Within DFT (r2SCAN), MgLu3O (space group Pmmm) is found to have a calculated band gap of 0.0 eV.
Within CAM-B3LYP, In2Al3PAs4 (space group I-4m2) (at 2 GPa) is found to have a calculated band gap of 4.5 eV.
Within hybrid DFT (HSE06), hexagonal Ba<sub>3</sub>InN<sub>3</sub> (space group P6<sub>3</sub>/m) is found to have a calculated band gap of 1.1 eV.
When WB2 (P63/mmc) is measured, the band gap is 0 eV (metallic, no gap). Within HISS, hP12-WB2 (space group P63/mmc) is found to have a calculated band gap of 0.0 eV.
Within HSEsol, tetragonal CdIn<sub>2</sub>SnN<sub>4</sub> (space group I-42m) (keeping the CdIn<sub>2</sub>GeN<sub>4</sub> lattice) is found to have a calculated band gap of 0.8 eV.
trigonal SiSn (space group P3m1) (+2.4% biaxial strain in (10-10), no Poisson relaxation) was studied in HISS, where its calculated band gap equals 0.0 eV.
tetragonal CsKSe (space group P4<sub>2</sub>/mmc) was studied in revM11, where its calculated band gap equals 5.8 eV.
Within DD-RSH-CAM, scheelite-type SrMoO4 (space group I41/a) is found to have a calculated band gap of 7.1 eV.